Calculated properties

At the PET-OMat-S (machine-learned potential) level, AlGa2PdSr2 (P-6m2) shows a cell volume per atom of 26.1 Å³/atom.
At the PBEsol+DMFT level, L11 CuNi shows a max. long-lived d moment (PM state) of 0.254 μ_B, a max. d-shell μ_inst of 1.005 μ_B and a quasiparticle mass enhancement factor m*/m_b of 2.017.
Experiment gives unstrained PdTe (P63/mmc) a band gap of 0 eV (a metal, no gap). According to PBEsol, kotulskite (PdTe) (P6_3/mmc) (+2.4% [1-100] uniaxial strain, lateral dimensions fixed) has a calculated E_g of 0.00 eV.
At the LDA level, F2Fe2OSe2Sr2 (I4/mmm) (external pressure of 8 GPa) shows a magnetic moment of 0.80 Bohr magnetons per atom.
According to PBEsol, chalcostibite CuS2Sb (Pnma) (-2.4% [010] uniaxial strain, lateral dimensions fixed) has a strain energy of 4.217 meV per atom and a σ (uniaxial, tension positive) of -2.881 GPa.
At the HSE06 level, wolframite-type ScTaO4 (P2/c) (-2% uniaxial strain along [100]) shows a calculated E_g of 5.72 eV.
At the PBEsol+SOC level, Mn3Rh (Pm-3m) shows a density of states N(E) averaged over approximately E_F ± 0.2 eV of 1.475 states/eV per atom.
At the BLYP level, BaClLaO2 (P4mm) shows a harmonic mean of the directional hole effective masses of 3.304 m0.
According to PBEsol, AsAuSr (P6_3/mmc) has a volumetric mass density of 8.266 g/cc, a mean nearest-neighbour distance of 2.822 angstrom, a lattice constant a of 4.455 angstrom, a c-axis lattice parameter of 8.403 angstrom and a mean bond length between the Sr site and its 12 nearest neighbours of 3.321 angstrom.
At the r²SCAN+D3(BJ) level, Ag2CaO4 (I4_1/a) shows a calculated E_g of 1.35 eV.
At the r²SCAN level, CaS5Zn4 (I-4m2) (fixed CaZn4Se5 cell) shows a mean nearest-neighbour distance of 2.500 angstrom and a mean bond length between the S site and its 4 nearest neighbours of 2.533 angstrom.
At the LDA level, Ge2S3Sn2Te (Amm2) shows a harmonic mean of the directional hole effective masses of 0.436 m0.
According to EAM (force field), Mo4TaTi (Cmmm) has a Voigt–Reuss–Hill shear modulus of 98.81 GPa, an E_Hill of 258.0 GPa, a ν_VRH of 0.306, a speed of sound (longitudinal, polycrystalline) of 5.804 km s⁻¹, a v_t (polycrystal) of 3.070 km s⁻¹ and a Θ_D (elastic) of 404.0 K.
According to HSE06, Cr4In (I4/m) has a density of states N(E) averaged over approximately E_F ± 0.2 eV of 0.434 states/eV per atom, a Voigt–Reuss–Hill shear modulus of 123.1 GPa, an E_Hill of 308.8 GPa, a C11 of 351.9 GPa, a C12 of 134.8 GPa and a C13 of 121.3 GPa.
At the r²SCAN level, AgAlCaMgS4 (I-4) shows a volumetric mass density of 2.857 g/cc, a mean nearest-neighbour distance of 2.384 angstrom, a lattice constant a of 5.936 angstrom, a c-axis lattice parameter of 10.81 angstrom, an average distance between Mg and its 4 nearest neighbours of 2.437 angstrom and an average distance between Ca and its 4 nearest neighbours of 2.699 angstrom.
According to HSEsol, HfNb (P2_1/m) has a cell volume per atom of 19.6 Å³/atom.
At the SevenNet-0 (machine-learned potential) level, AgAuLi6O2 (P-6m2) shows a C11 of 45.51 GPa, a C12 of 48.82 GPa, a C13 of 0.07 GPa, a C33 of 95.14 GPa and a C44 of -10.78 GPa.
At the LDA level, BeCdZn2Se4 (Pmm2) (remark: doubtful: it includes the strain energy of another functional's geometry) shows a formation energy per atom of -0.63 eV/atom.
As measured, Ag4Sc (I4/m) has a = 6.574, c = 4.069 Å (diffraction). According to r²SCAN, Ag4Sc (I4/m) has a volumetric mass density of 8.922 g/cc, a mean nearest-neighbour distance of 2.914 angstrom, a lattice constant a of 6.593 angstrom, a c-axis lattice parameter of 4.079 angstrom and a mean bond length between the Ag site and its 12 nearest neighbours of 2.927 angstrom.
According to r²SCAN+rVV10, AsMo (P-6m2) has a density of states N(E) averaged over approximately E_F ± 0.4 eV of 0.439 states/eV per atom.
According to r²SCAN+D3(BJ), Br6K2Th (P-31m) (+2% [11-20] uniaxial strain, lateral dimensions fixed) has a strain energy of 0.942 meV per atom and a σ (uniaxial, tension positive) of 0.371 GPa.
According to r²SCAN, Ta2VN3 (P-62c) has a formation energy per atom of -1.27 eV/atom.
At the HSE06 level, Al3As2B2P3 (R3m) (under biaxial strain of +1.5% in the (0001) plane) shows a frequency of the lowest Γ-point optical mode (negative values denote imaginary frequencies) of 71.04 cm-1.
According to HSE06, AsBr4Fr2I (I4mm) has a bulk modulus B of 8 GPa.